Formula  Symmetry  measured  Theory  Remark  Result
Nd3InC  Pm-3m  -  r2SCAN+rVV10, from the optical spectrum  -  plasma frequency of the conduction electrons 1.67 eV
GeMg2P4Sn  I-4, tetragonal  -  DFT (r2SCAN)  -  lattice thermal conductivity κa at room temperature from r2SCAN BTE calculations 17.55 W m⁻¹ K⁻¹; lattice thermal conductivity along the b axis at room temperature (BTE, r2SCAN) 17.55 W m⁻¹ K⁻¹; lattice thermal conductivity κL in the c direction at room temperature from the phonon BTE with the r2SCAN functional 19.20 W m⁻¹ K⁻¹; phonon mean free path at 50% cumulative lattice thermal conductivity at room temperature (BTE, r2SCAN) 210.3 nm; average LTC at room temperature excluding isotope scattering, from r2SCAN Boltzmann transport calculations 19.13 W m⁻¹ K⁻¹; four-phonon contribution to the total scattering rate of heat-carrying phonons at room temperature (BTE, r2SCAN) 6.0 %
Ag3F6Na3O6W2  R-3, rhombohedral  volume 13.63 Å³/atom (diffraction)  DFT (r2SCAN)  -  V/N 13.5 Å³/atom
lithium nitride LiN  Immm, orthorhombic  -  Boltzmann equation in r2SCAN  without scattering by electrons; metallic, and in good metals electrons carry most of the heat; the lattice part leaves out scattering by electrons, so may be too high  charge-carrier thermal conductivity LσT at room temperature calculated with r²SCAN 33.00 W m⁻¹ K⁻¹; max/min LTC anisotropy at room temperature (DFT-r2SCAN + BTE) 1.48; lattice thermal conductivity along the least conductive direction at room temperature (BTE, r2SCAN) 8.51 W m⁻¹ K⁻¹; mean phonon thermal conductivity at room temperature calculated with the r2SCAN functional 11.15 W m⁻¹ K⁻¹